r2SCAN gives AlBPSb (P3m1, #156) (ε_biax = +2% in the (0001) plane, all other strains zero) a mean nearest-neighbour distance of 2.187 Å, a shortest bond length from B to its first coordination sphere of 2.008 Å and a longest B–X distance (X = first-shell neighbor) of 2.008 Å.

PBEsol+D3(BJ) predicts that BaMgTe2 (R3m, #160) (remark: without LO-TO splitting) has a highest optical phonon frequency at Γ of 243 cm⁻¹.

rVV10 gives TaPt2S3Se3 (P3m1, #156) (under uniaxial strain of -2.4% in the [1-100] direction) a lowest optical phonon frequency at Γ (imaginary shown as negative) of 21.26 cm⁻¹.

r2SCAN gives BaPtAu4 (Cmmm) (at 4 GPa) a DOS near EF (about ±0.2 eV) of 0.273 states/eV per atom.

PBEsol gives B2 nickel monoaluminide a DOS near EF (about ±0.2 eV) of 0.412 states/eV per atom and a mean Fermi velocity ⟨vF⟩ of 7.036 10⁵ m/s.

SCAN+rVV10 predicts that TiGe3C4 (R3m, #160) has an electron band mass of 0.67 m₀.

LDA gives cubic zinc telluride (ε_biax = +2.25% in the (111) plane, all other strains zero) a calculated Eg^dir of 1.023 eV. Experiment gives unstrained ZnTe (F-43m) a band gap of 2.26 eV (bulk).

r2SCAN gives half-Heusler TiPtGe (F-43m) (+3% biaxial strain in the (110) plane) an E(ε) − E(0) of 25.98 meV/atom and a mean in-plane stress (negative in compression) of 7.552 GPa.

PET-OMat-S (machine-learned potential) gives Li2SnO3 (lithium stannate) (Cmmm, #65) (under uniaxial strain of -1.2% in the [100] direction) an E(ε) − E(0) of 1.073 meV/atom and a uniaxial normal stress (compression negative) of -2.708 GPa.

HLE16 gives K2PtSe2 (Immm) (+1.5% shear strain between [100] and [010]) a calculated Eg^dir of 1.704 eV.

SevenNet-l3i5 (machine-learned potential) predicts that Li2LaRhO4 (P2/m) has a VRH shear modulus G of 29.79 GPa, an isotropic Young's modulus in the Voigt–Reuss–Hill (VRH) scheme of 78.47 GPa, a ν (Hill average) of 0.317, a polycrystalline longitudinal elastic wave velocity vl of 4.501 km s⁻¹, a S-wave velocity of the polycrystalline material of 2.329 km s⁻¹ and a Debye temperature ΘD from the average sound velocity of 338.3 K.

HSE06 gives SrAu2In (R-3m) a DOS near EF (about ±0.2 eV) of 0.389 states/eV per atom and a mean Fermi velocity ⟨vF⟩ of 10.36 10⁵ m/s.

r2SCAN-L predicts that SrZnW2O8 (I-4, #82) (remark: doubtful) has a harmonic average of the effective mass of holes over crystal directions of 2.225 m₀.

GFN1-xTB (tight binding) gives Ga3P2As (C222, #21) a cell volume per atom of 22.9 Å3/atom.

MACE-MPA-0 (machine-learned potential) gives La2P (I41/amd, #141) a cell volume per atom of 34.0 Å3/atom.

HSE06 gives MgSnO3 (magnesium metastannate) (P21/m, #11) (under uniaxial strain of -2.4% in the [010] direction) a longest Sn–X distance (X = first-shell neighbor) of 2.145 Å and a mean transverse normal strain of 0.646 %.

TM predicts that Sc2Hf2BiSb (I4mm, #107) has a DOS near EF (about ±0.2 eV) of 0.889 states/eV per atom.

HSE06 predicts that LaHfRh2 (P4/mmm) has a DOS near EF (about ±0.2 eV) of 0.576 states/eV per atom, a mean Fermi velocity ⟨vF⟩ of 4.230 10⁵ m/s, a VRH shear modulus G of 26.95 GPa, an isotropic Young's modulus in the Voigt–Reuss–Hill (VRH) scheme of 75.58 GPa, a C11 of 156.6 GPa and a C12 of 114.0 GPa.

SevenNet-l3i5+D3(BJ) (machine-learned potential) gives Cs2OsO2Br4 (C2/m, #12) a cell volume per atom of 31.3 Å3/atom.

r2SCAN predicts that L12 FePd3 (Pm-3m, #221) (at 5 GPa) has a calculated energy band gap of 0.00 eV. Experiment gives FePd3 (Pm-3m) at ambient pressure a band gap of 0 eV (a metal, no gap).

r2SCAN gives Ti2ZrC3 (Immm, #71) an electron-phonon coupling strength λ of 0.250 and an electronic mean free path at room temperature of 16.59 nm.

DD-r2SCANH predicts that Ba3AlO4F (I4/mcm, #140) has a calculated Eg^dir of 6.869 eV.

CHGNet 0.3.0 (machine-learned potential) gives Al4CO4 (aluminum tetraoxycarbide) (Cmc21, #36) (under uniaxial strain of +0.75% in the [001] direction) a cell volume per atom of 12.7 Å3/atom. Experiment gives unstrained Al4CO4 (Cmc21) a volume of 12.46 Å³/atom (diffraction).

v2-sregTM gives Lu2Mn3NiSn4 (C222, #21) (lattice fixed to that of Lu2Mn3NiGe4) a calculated energy band gap of 0.00 eV.

PBEsol predicts that ordered SrZr0.5Ti0.5N2 (P4mm, #99) (lattice fixed to that of Ba2ZrTiN4) (remark: doubtful: two programs disagree under PBEsol) has a static relative permittivity of 42.0.

HSE06 predicts that Heusler MnCo2Si (ε_biax = +3% in the (110) plane) has a net magnetic moment μ of 1.29 μB/atom. In the lab, unstrained MnCo2Si (Fm-3m) shows a saturation moment per atom of 1.225 μB.

OFR2 gives HfNbO4 (I41md) (remark: doubtful: it includes the strain energy of another functional's geometry) a ΔHf of -3.08 eV/atom.

PBEsol predicts that Hf4P (Pm-3m, #221) has a K0 of 124 GPa.

MGGAC predicts that HfVP (P-62m) has a net magnetic moment μ of 0.45 μB/atom.

r2SCAN predicts that CdO (cadmium oxide) (P42/mnm, #136) has a theoretical density of 6.196 g/cm3, a mean nearest-neighbour distance of 2.173 Å, an a of 6.118 Å, a lattice parameter c of 3.678 Å and a mean distance between the cadmium site and the 4 closest atoms of 2.207 Å. In the lab, CdO (Fm-3m) shows a density of 8.15 g/cm³ (293 K, crystalline).

HSE06 gives Lu3As2S (P-3m1) a DOS near EF (about ±0.2 eV) of 0.214 states/eV per atom, a VRH shear modulus G of 61.75 GPa, an isotropic Young's modulus in the Voigt–Reuss–Hill (VRH) scheme of 150.3 GPa, a C11 of 167.1 GPa, a C12 of 42.79 GPa and a C13 of 57.15 GPa.

AM05 gives SrAg2Ga2 (I4/mmm, #139) a DOS near EF (about ±0.2 eV) of 0.475 states/eV per atom.